{"formula": "sarcopside-type Ni3(PO4)2", "xc": "r2SCAN+U", "free path beyond which half of the heat is carried at 300 K by the Boltzmann equation in r2SCAN+U [nm]": 48.5, "share of the heat-carrying phonons' scattering that is by four-phonon collisions at 300 K by the Boltzmann equation in r2SCAN+U [%]": 3.5}
{"formula": "MnVO4", "sg": "C2/c, #15", "xc": "r2SCANh", "volume [Å³ per atom]": 12.0}
{"formula": "ZrO2", "sg": "P42/nmc, #137", "xc": "r2SCAN", "lattice thermal conductivity in its best direction at 300 K by the Boltzmann equation in r2SCAN [W/(m K)]": 6.08}
{"formula": "CuGa5O8", "sg": "F-43m", "xc": "Boltzmann equation in r2SCAN+U", "share of the lattice thermal conductivity that is tunnelling between modes at 300 K by the Boltzmann equation in r2SCAN+U [%]": 7.00, "mean width of the phonons, as a share of their frequency, in r2SCAN+U at 300 K [%]": 2.2}
{"formula": "LiNdCl4", "sg": "I41/a, #88", "xc": "r2SCAN+rVV10", "remark": "4f levels left out", "calculated band gap [eV]": 5.05}
{"formula": "kesterite-type Cu2ZnSnS4", "xc": "HSE06", "energy of formation [eV per atom]": -0.59, "measured": "formation enthalpy = -468 kJ/mol (at 298 K, by reaction calorimetry from simple sulphides)"}
{"formula": "Zn3SeS2", "sg": "Fdd2, #43", "xc": "strained cells' levels (r2SCAN, without spin-orbit coupling)", "electrons' deformation potential [eV]": 6.7}
{"formula": "wittichenite-type Cu3SbS3", "xc": "HSE06", "highest vibration at Γ, without the longitudinal shift, in HSE06 [cm⁻¹]": 360, "scattering efficiency of the strongest Raman line between 150 and 450 cm⁻¹ in HSE06 [10⁻⁹ per cm and steradian]": 3135.6, "scattering efficiency of all the Raman lines between 150 and 450 cm⁻¹, longitudinal ones aside, in HSE06 [10⁻⁹ per cm and steradian]": 6325.7, "share of the strongest Raman line between 150 and 450 cm⁻¹ in the spectrum's area, in HSE06 [%]": 38, "strongest Raman line between 150 and 450 cm⁻¹ in HSE06 [cm⁻¹]": 339}
{"formula": "NaNi2O3", "sg": "P-3m1", "xc": "r2SCAN", "remark": "the magnetic order is undecided", "largest atomic moment [μB]": 1.29, "magnetisation [T]": 0.61, "size of the spin polarisation at Fermi level [%]": 100, "lead of parallel spins over the best other order [meV per magnetic atom]": 0.0}
{"formula": "orthorhombic ZnSiN2", "sg": "Pna21, #33", "xc": "HSE06", "energy of formation [eV per atom]": -0.88}
{"formula": "CdAl4Sb4S", "sg": "R3m", "xc": "AMSET without the carriers' screening of phonons (r2SCAN's bands fitted to HSE06's, with spin-orbit coupling)", "share of polar phonons in the pure crystal's scattering of holes at 600 K [%]": 89, "ratio of the best axis's peak power factor with holes at 600 K by AMSET to the worst axis's at that doping": 17.4, "peak power factor with holes at 600 K by AMSET along the best axis [μW/(cm K²)]": 9.4, "conductivity with 10¹⁹ holes per cm³ at 600 K by AMSET [S/cm]": 82, "mobility with 10¹⁹ holes per cm³ at 600 K by AMSET [cm²/(V s)]": 51}
{"formula": "Ba2GeP2", "sg": "P21/c, #14", "xc": "r2SCAN", "bulk modulus [GPa]": 39}
{"formula": "Ba4P2O", "sg": "Cmce, #64", "xc": "r2SCAN+rVV10", "volume [Å³ per atom]": 31.4}
{"formula": "NiAsO3", "sg": "P1, #1", "xc": "r2SCAN+U", "density [g/cm³]": 5.02, "energy above competing phases [meV/atom]": 55}
{"formula": "ZrTi3N4", "sg": "Pm-3m", "xc": "anisotropic Eliashberg theory in PBEsol", "superconducting temperature by anisotropic Eliashberg theory [K]": 11.4}
{"formula": "SrCa3O4", "sg": "R-3m, #166", "case": "(01-18) face", "xc": "r2SCAN", "ionization potential [eV]": 4.06}
{"formula": "FeIr2", "sg": "Immm, #71", "xc": "r2SCAN+DMFT at 600 K with a fixed double counting", "daylight transmittance of a metal's 10 nm film by DMFT [%]": 11, "paramagnet's gap in DMFT's optics [eV]": 0.0, "weight of the conductivity under 0.5 eV by DMFT, as a share of the bands' [%]": 78, "absorption coefficient at 5000 nm by DMFT [per μm]": 64.6, "reflectance at 5000 nm by DMFT [%]": 95, "solar absorptance of a flat surface by DMFT [%]": 23.4}
{"formula": "Zr5Si4", "sg": "P41212", "xc": "r2SCAN", "energy of formation [eV per atom]": -0.95, "measured": "formation enthalpy = -195.3 kcal/mol, or -0.941 eV/atom (298 K)"}
{"formula": "YCu4Zn8", "sg": "I4/mmm", "xc": "r2SCAN", "share of the positive part of the expansion at 300 K that modes with a negative Grüneisen parameter cancel, by r2SCAN [%]": 0.00, "mean linear thermal expansion at 300 K in the full quasi-harmonic approximation by r2SCAN [10⁻⁶/K]": 20.0, "product of Young's modulus and the square of r2SCAN's mean linear expansion at 300 K [J/(m³ K²)]": 34.5}
{"formula": "Mn3Ru", "sg": "Cmcm, #63", "xc": "r2SCAN", "largest atomic moment [μB]": 3.65, "magnetisation [T]": 0.82, "size of the spin polarisation at Fermi level [%]": 20, "lead of parallel spins over the best other order [meV per magnetic atom]": -375}
{"formula": "Pd5Cd2In", "sg": "I4/mmm", "case": "(116) surface", "xc": "r2SCAN+rVV10", "surface energy [J/m²]": 1.61}
{"formula": "RbAlP", "sg": "C2/m, #12", "xc": "r2SCAN", "shear modulus [GPa]": 21, "Young's modulus [GPa]": 52}
{"formula": "SrAg4Si2", "sg": "Cmmm, #65", "xc": "r2SCAN", "calculated band gap [eV]": 0.00}
{"formula": "Fe2Co3Ga", "sg": "P-3m1", "case": "gap: HSE06, wavelength: 365, period: 100, width: 30, height: 150", "xc": "Meep, on PBEsol", "wire-grid extinction ratio at 365 nm [dB]": 27.7, "wire-grid transmittance at 365 nm [%]": 70}
{"formula": "Th5AsS4", "sg": "Immm, #71", "xc": "r2SCAN, from the Fermi surface", "mean plasma frequency [eV]": 5.01}
{"formula": "ZrTe3", "sg": "P21/m", "xc": "r2SCAN+D4", "volume [Å³ per atom]": 29.9, "measured": "volume = 28.95 Å³/atom (293 K, diffraction)"}
{"formula": "BiBO3", "sg": "P21/c", "xc": "DD-RSH-CAM with spin-orbit coupling", "calculated excess of the least direct gap over the band gap by DD-RSH-CAM [eV]": 0.04}
{"formula": "CuSbSe", "sg": "Pmn21, #31", "xc": "r2SCAN", "bulk modulus [GPa]": 73}
{"formula": "Ag7Sn", "sg": "Fm-3m, #225", "xc": "r2SCAN+rVV10", "density [g/cm³]": 10.30, "energy above competing phases [meV/atom]": 2, "cohesive energy [eV/atom]": 3.20, "states at Fermi level [per eV per atom]": 0.20}
{"formula": "InAl2N3", "sg": "Cmc21", "xc": "a calculation of effective masses (r2SCAN on HSE06's structure, without spin-orbit coupling)", "electron mass in the lightest direction [mₑ]": 0.28, "electron mass in the heaviest direction [mₑ]": 0.29, "density-of-states mass of the electrons [mₑ]": 0.28, "electrons' distance to the next band at their edge [eV]": 2.41, "electrons' least distance to the next band, among the states near their edge [eV]": 2.33, "distance from the electrons' edge to the other spin's [eV]": 0.00}
{"formula": "Mn7Fe", "sg": "Im-3m, #229", "case": "(110) face", "xc": "r2SCAN", "surface energy [J/m²]": 1.68}
{"formula": "Ni3RuSi2", "sg": "Pmc21, #26", "xc": "r2SCAN", "product of λ and the phonons' mean square energy in r2SCAN, with any correction for spin-orbit coupling [meV²]": 154, "logarithmic mean energy of the phonons that couple in r2SCAN, with any correction for spin-orbit coupling [meV]": 19.7}